First-principles data

According to DFT-r2SCAN, cubic Pt3Al has an elastic stiffness coefficient c44 of 123.9 GPa, a polycrystalline Poisson's ratio ν (Hill average) of 0.319, a vL (polycrystal) of 4.731 km s⁻¹, an aggregate shear-wave velocity VS of 2.440 km s⁻¹ and a Debye temperature from elastic wave velocities of 331.8 K.

According to DFT-PBE, Cs2Sn2Br3I3 in Pmmm (-1.5% biaxial strain in the (001) plane) has a calculated E_gap of 0.2 eV. In experiments on unstrained Cs2Sn2Br3I3 (alloy, Pm-3m), the band gap is 1.56 eV (diffuse reflectance).

At the PBE+D3(BJ) level, trigonal SbI3 (+1% biaxial strain in the (0001) plane, other dimensions held) shows a nearest-neighbor distance averaged over all atoms of 3.020 Å, a smallest first-neighbour distance of iodine of 3.020 Å and a longest I bond length in the first coordination shell of 3.061 Å.

According to SevenNet-l3i5 (machine-learned potential), NbMoRu3Co3 in Pm has a formation enthalpy of -0.1 eV per atom.

According to DFT-PBEsol, Ni2Si in Fm-3m has a volume of 12 Å³/atom. When Ni2Si (P63/mmc) is measured, the volume is 10.51 Å³/atom (diffraction).

At the DFT-PBE level, CuBiS2 in Pnma (+3% uniaxial strain along [100]) shows a longest Bi bond length in the first coordination shell of 2.715 Å and an average Poisson strain of -0.752 %.

At the PBE+U level, TlCoAlF6 in P321 shows a largest local magnetic moment (spin contribution) of 2.820 μB.

At the DFT (LDA) level, Cs2Te in P6_3/mmc shows a calculated E_gap of 1.7 eV. Experiment gives Cs2Te (Pnma) a band gap of 3.3 eV.

According to PET-OMat-S (machine-learned potential), Pb6SSe3Te2 in Pm (-1.5% uniaxial strain along [001]) has a strain energy per atom of 0.784 meV per atom and an axial stress under uniaxial loading (tensile positive) of -0.528 GPa.

At the rSCAN level, ordered GaTe0.5Se0.5 in R3m shows an electron effective mass m* of 0.14 m0.

At the DFT-PBE level, Li7TaSe6 in R3 (remark: doubtful: it includes the strain energy of another functional's geometry) shows a formation enthalpy of -1.1 eV per atom.

According to DFT-PBE, corundum-type In2S3 (remark: without LO-TO splitting) has a highest-frequency Γ mode without LO–TO splitting of 317 cm⁻¹. In experiments on In2S3 (tetragonal defect spinel, I41/amd), the highest zone-centre phonon is 367 cm⁻¹ (Raman scattering).